Computed values

We ran MACE-MPA-0+D3(BJ) (machine-learned potential) on ordered WSSe0.5Te0.5 [P3m1, no. 156] (under biaxial strain of -3% in the (0001) plane) and found that its volume per atom is 19.3 Å³ per atom. We ran hybrid DFT (HSE06) on Ag2Y3La [P4/mmm, no. 123] and found that its formation energy from the elements is -0.21 eV atom⁻¹. When Mg4GeTeSe4 [I4/m, no. 87] is calculated with hybrid DFT (HSE06), the theoretical energy gap is 1.18 eV. When Pd12MnHf3 [P4/mmm, no. 123] (+4.5% shear deformation between [001] and [110]) is calculated with HISS (remark: doubtful: the result may have an error that comes from the set-up or the analysis), the maximum local spin moment is 4.608 μ_B. When ordered Ge1.5Si0.5C [Cm, no. 8] (under 5 GPa) is calculated with DFT (r2SCAN), the volume per atom is 14.2 Å³ per atom. When HgInTeI [P3m1] (-1.6% biaxial strain in the (0001) plane) is calculated with DFT (LDA), the direction-averaged hole mass m_h (harmonic mean) is 0.265 m0, the energy relative to the unstrained structure is 2.575 meV/atom and the ⟨σ_∥⟩ (tension positive) is -0.755 GPa. We ran DFT (r2SCAN) on Hf6Ta [I4/mmm, no. 139] and found that its formation energy from the elements is 0.14 eV atom⁻¹. When MnFe3Pd3Ni [Pmm2] (at 8 GPa) is calculated with DFT (r2SCAN), the volume per atom is 12.9 Å³ per atom. We ran WC on CuTlTe2 [P-4m2] and found that its G_Hill is 15.24 GPa, its Young's modulus (Voigt–Reuss–Hill average) is 40.98 GPa, its C11 is 66.43 GPa, its C12 is 27.27 GPa, its C13 is 38.05 GPa and its C33 is 55.68 GPa. When Hf2Ge [I4/mcm, no. 140] (under biaxial strain of -1.6% in the (110) plane) is calculated with DFT (r2SCAN), the a is 6.579 Å, the c-axis lattice parameter is 5.210 Å, the density ρ is 12.66 g/cm^3, the nearest-neighbor distance averaged over all atoms is 2.740 Å, the shortest Hf–neighbor distance in the first coordination shell is 2.790 Å and the longest Hf–neighbour distance in the first coordination sphere is 3.567 Å. In the lab, unstrained Hf2Ge (I4/mcm) shows a = 6.596, c = 5.291 Å (polycrystal, X-ray powder diffraction). When K2LiCuPbO4 [Cm] is calculated with MACE-MPA-0 (machine-learned potential), the lowest zone-center optical phonon frequency (negative if imaginary) is 49.85 cm⁻¹. When Ga2TeS [P3m1] (P3m1 order with 17% unlike pairs) is calculated with GW (G0W0@r2SCAN), the theoretical energy gap is 1.09 eV. We ran DFT (LDA) on SiSb4Se7 [P-3m1, no. 164] (remark: doubtful: the k-points may have missed a band edge, or a crossing of bands) and found that its theoretical E_g^dir is 0.245 eV. When orthorhombic PbO (under 4 GPa) is calculated with rev-vdW-DF2, the volume per atom is 17.5 Å³ per atom. Experimentally, PbO (Pbcm) at ambient pressure has a volume of 19.22 Å³/atom (diffraction). When C20H16 [P-1, no. 2] is calculated with rVV10 (remark: doubtful: the cell isn't fully relaxed), the theoretical energy gap is 2.74 eV. When Fe7Hf2 [C2/m, no. 12] is calculated with DFT (PBEsol), the formation energy from the elements is -0.22 eV atom⁻¹.